Computed values

PBE0@PBE run on TlNaO2 in R-3m, (0001) biaxial strain, ε = -2% finished: computed E_g (direct) = 2.644 eV
PBE0 run on PdK2Br4 in P4/mmm finished: computed E_g (direct) = 3.287 eV; vs measured: optical gap 1.82 eV (single crystal, 8 K, optical absorption)
DFT (PBEsol) run on rutile-type SiO2, at a pressure of 8 GPa finished: computed E_g (direct) = 5.781 eV; vs measured: SiO2 (P42/mnm) at ambient pressure: optical gap 8.75 eV (single crystal, 290 K, optical absorption threshold)
DFT (PBEsol) run on TiSiC2 in P-4m2 finished: computed E_g (direct) = 0.365 eV